compound; space group; theory; result; measured
ceria (ceric oxide); Fm-3m; r²SCAN0; "highest phonon at Γ with LO-TO splitting 605 cm⁻¹; LO phonon at Γ 605 cm⁻¹"; zone-centre LO phonon 597 cm⁻¹ (fluorite)
dimolybdenum nitride; I41/amd; GGA-PBE; volume 12.1 Å³ per atom; volume 11.76 Å³/atom (diffraction)
rhenium silicide (Re4Si7); Cm; revPBE; volume 14.0 Å³ per atom; -
rubidium tin bromide (RbSn2Br5); I4/mcm; BEEF-vdW; volume 36.6 Å³ per atom; -